First-principles data

As measured, InTe (P63/mmc) has a band gap of 1.8 eV (film, 2 layers, scanning tunnelling spectroscopy).
Task: estimate the HSE06@PBE result for InTe (P63/mmc).
Answer: computed minimum direct energy gap 0.850 eV

Q: What does SevenNet-0 (machine-learned potential) give for MgHf2Nb (Pmm2)?
A: The mean atomic volume is 21.0 Å³ per atom.

Task: estimate the DFT (PBE) result for alpha-CaAlF5 (C2/c).
Answer: d_min(Al–first shell) 1.779 Å and maximum distance from Al to its first-shell neighbors 1.897 Å

Q: What does DFT (PBE) give for ordered In0.25Al0.75Sb (Amm2) (-1% [001] uniaxial strain)?
A: The computed bandgap is 0.72 eV.

Task: estimate the r2SCAN meta-GGA result for ordered Mg0.125Zn0.875S0.75Se0.25 (P3m1) (biaxially strained by -3% in the (0001) plane).
Answer: mean atomic volume 19.9 Å³ per atom

Experimentally, PrFeO3 (Pnma) has a formation enthalpy of -1365 kJ/mol (compiled experimental thermochemistry).
Task: estimate the PBE+U result for praseodymium orthoferrite (PrFeO3).
Answer: enthalpy of formation -2.81 eV atom⁻¹

Q: What does r2SCAN meta-GGA give for Mg4As2S (P-6m2)?
A: The mean atomic volume is 26.0 Å³ per atom.

Task: estimate the DFT-LDA result for MnCoPdNi (Pmm2) ((010)-plane biaxial strain: +2%, cell clamped out of plane).
Answer: DOS within ~0.2 eV of E_F 1.018 states/eV per atom, avg. Fermi velocity v_F 2.279 10⁵ m/s, spin polarisation of the electronic states near the Fermi level -36.59 % and largest local spin magnetic moment μ_spin 3.178 μB

Q: What does PET-OMat-S (machine-learned potential) give for CaMg4Y (P-6m2) (biaxially strained by -0.8% in the (0001) plane)?
A: The mean atomic volume is 26.7 Å³ per atom.

In experiments on unstrained Zr0.5Ti0.5O2 (alloy, Pbcn), the band gap is 3.65 eV (diffuse reflectance at room temperature).
Task: estimate the HSE06 hybrid DFT result for ordered Zr0.5Ti0.5O2 (P2/c) (biaxially strained by -1% in the (010) plane).
Answer: computed bandgap 4.37 eV

In the lab, LaZn (Pm-3m) shows a formation enthalpy of -59.99 kJ/mol, or -0.3109 eV/atom (powder, 298 K, solution calorimetry in liquid tin).
Q: What does PBEsol+D3(BJ) give for CsCl-type LaZn?
A: The enthalpy of formation is -0.25 eV atom⁻¹.

Task: estimate the revTPSS result for PtCu2Al (P2/m).
Answer: computed bandgap 0.00 eV

Task: estimate the DFT (PBEsol) result for ordered AlAs0.25Sb0.75 (Cm) (biaxially strained by +1.5% in the (010) plane).
Answer: maximum distance from Al to its first-shell neighbors 2.728 Å and ε_zz (z normal to the (010) plane) -0.915 %

Q: What does PBE+D3 give for a sheet of InGaTe2 (remark: doubtful)?
A: The ionization potential is 5.34 eV.

Task: estimate the DFT-LDA result for Pt3Ir5Si8 (Cm) (remark: doubtful: it includes the strain energy of another functional's geometry).
Answer: enthalpy of formation -0.77 eV atom⁻¹

Task: estimate the PET-OMat-S (machine-learned potential) result for V2MnCoAs2 (R3m) (biaxially strained by -3% in the (11-20) plane).
Answer: mean atomic volume 13.6 Å³ per atom

Task: estimate the revTPSS result for ordered Mg0.5Zn0.5O (R-3m) (R-3m configuration, 50% heteroatomic pairs) (remark: doubtful: it includes the strain energy of another functional's geometry).
Answer: ΔE relative to the R-3m ordered structure (25% unlike pairs) -1.173 meV per atom

Task: estimate the vdW-DF-C09 result for SbBP2 (P3m1).
Answer: enthalpy of formation 0.08 eV atom⁻¹

Task: estimate the DFT (PBE) result for VTa2NbN4 (P3m1) (under an applied pressure of 6 GPa).
Answer: DOS within ~0.2 eV of E_F 0.344 states/eV per atom

Task: estimate the PET-MAD-S 1.6+D3(BJ) (machine-learned potential) result for In3Ga3AlSb7 (R3m).
Answer: mean atomic volume 31.1 Å³ per atom

Experiment gives ZrSiO4 (zircon, tetragonal, I41/amd) a highest zone-centre phonon of 1008 cm⁻¹ (Raman spectroscopy).
Q: What does DFT (PBEsol) give for ZrSiO4 (Cmmm) (remark: without LO-TO splitting)?
A: The maximum zone-center phonon frequency (no LO-TO splitting) is 834 1/cm.

Task: estimate the PW91 result for Co3Pt3Al2 (Fmmm).
Answer: DOS within ~0.2 eV of E_F 1.074 states/eV per atom, spin polarisation of the electronic states near the Fermi level -70.84 % and largest local spin magnetic moment μ_spin 1.544 μB

Task: estimate the PBE+U result for ordered Cs0.5K1.5CrF6 (P-4m2).
Answer: enthalpy of formation -2.97 eV atom⁻¹

Task: estimate the r2SCAN meta-GGA result for GdFe2Ge2 (I4/mmm).
Answer: DOS within ~0.2 eV of E_F 0.586 states/eV per atom, spin polarisation of the electronic states near the Fermi level -42.57 % and largest local spin magnetic moment μ_spin 6.850 μB